Simulation summary

Hf2TaSe6 in P-3m1, trigonal (+6.75% shear strain between [11-20] and [1-100]) was studied in rev-vdW-DF2, where its density of states within about 0.2 eV of the Fermi energy equals 0.301 states/eV per atom, its strain energy equals 16.05 meV/atom and its shearing stress (τ) equals 3.204 GPa.
PdPtSbBi in P3m1, trigonal was studied in revTPSS (remark: doubtful: it includes the strain energy of another functional's geometry), where its formation energy per atom equals -0.32 eV per atom.
ordered Na0.5Li0.5S in P6_3/mmc, hexagonal (+0.75% biaxial strain in the (0001) plane) was studied in DFT (PBE), where its relative change in the (0001) interplanar spacing equals -0.337 %.
Within r2SCAN meta-GGA, PtCo2Si6 in Immm, orthorhombic is found to have a density of states within about 0.2 eV of the Fermi energy of 0.275 states/eV per atom.
Within DFT (PBEsol), Sr2SnPbO6 in P4mm, tetragonal (remark: doubtful) is found to have a density of states within about 0.2 eV of the Fermi energy of 0.020 states/eV per atom.
Within PBE0, Na3H6NbO7 in R3 (on the lattice of Na3H6VO7) is found to have a calculated bandgap energy of 7.02 eV.
InAlGe in P63/mmc (at 8 GPa) was studied in DFT (PBEsol) (remark: doubtful), where its density of states within about 0.2 eV of the Fermi energy equals 0.476 states/eV per atom.
Within DFT (PBEsol), 15R-SiC in R3m (+1.5% biaxial strain in the (0001) plane, other dimensions held) is found to have a harmonic mean of the directional hole effective masses of 0.505 m_0. Experiment gives unstrained SiC (alpha, wurtzite, P63mc) a hole mass of 1 m_e (300 K).
GaB5N3Sb3 in C2, monoclinic was studied in PBE+D3(BJ), where its average electron effective mass equals 0.54 m_0.
SnGe2SiO8 in Pmmm was studied in rigid-ion Morse (force field), where its lowest optical phonon frequency at Γ (imaginary shown as negative) equals 51.19 cm^-1.
NaMn2InSe4 in I-42m, tetragonal was studied in optB88-vdW, where its magnetic moment per atom equals 0.00 μB/atom.
Within r²SCAN+D3(BJ), HfPtSe4 in P2/m, monoclinic is found to have a harmonic mean of the directional hole effective masses of 0.378 m_0.
MgCl2 in C2/m (on the lattice of CoCl2) was studied in rVV10, where its max. Γ phonon freq. (computed cell) equals 368.2 cm^-1.
Within MACE-MPA-0 (machine-learned potential), Hg6SSe4Te in P3m1, trigonal (on the lattice of Cd6SSe4Te) is found to have a bulk elastic modulus of 43 GPa.
Within DFT (PBEsol), MgMnO3 in R-3, rhombohedral is found to have a magnetic moment per atom of 0.00 μB/atom.
cubic CaF2 was studied in PET-OMAD-S (machine-learned potential) (remark: without LO-TO splitting), where its highest optical phonon frequency at Γ equals 317 cm^-1. Experimentally, CaF2 (Fm-3m) has a highest zone-centre phonon of 323 cm⁻¹ (fluorite, single crystal, 300 K, Raman spectroscopy).
hcp Zn was studied in LAK, where its calculated bandgap energy equals 0.00 eV. In the lab, it shows a band gap of 0 eV (a metal, no gap).
Ga3NPAs in P3m1 was studied in DFT (PBE), where its cell length a equals 3.743 angstrom, its c equals 9.233 angstrom, its density equals 4.879 g cm⁻³ and its average nearest-neighbour interatomic distance equals 2.207 angstrom.
Within PBE+U, FeVBO4 in Pnma, orthorhombic is found to have a volume per atom of 10.4 Å³ per atom.
CdZn3S3Se in R3m (+3% biaxial strain in the (0001) plane, other dimensions held) was studied in PBEsol+D3(BJ), where its calculated min. direct gap equals 1.140 eV.
Within DFT (PBEsol), Mn3Co2Ni7 in P2/m, monoclinic (-1.6% biaxial strain in the (001) plane) is found to have a density of states within about 0.4 eV of the Fermi energy of 1.260 states/eV per atom, a DOS spin polarization near E_F of 23.69 %, a max. atomic spin moment m_s of 2.657 μB, a strain energy of 7.488 meV/atom and an average of the two in-plane principal stresses (tension taken as positive) of -7.283 GPa.
Within GW (G0W0 from PBE), cubic SrTiO3 (+1% biaxial strain in the (001) plane) is found to have a calculated bandgap energy of 3.23 eV. When unstrained SrTiO3 (Pm-3m) is measured, the band gap is 3.2 eV (powder, photoelectrochemical photocurrent spectrum).
Within PET-OMat-S (machine-learned potential), Ba2AlTaSe6 in P4/mmm is found to have a lowest optical phonon frequency at Γ (imaginary shown as negative) of -65.94 cm^-1.
Within r²SCAN+rVV10, AlBNAs in P3m1, trigonal (remark: doubtful: two programs disagree under rev-vdW-DF2) is found to have a c of 9.346 angstrom.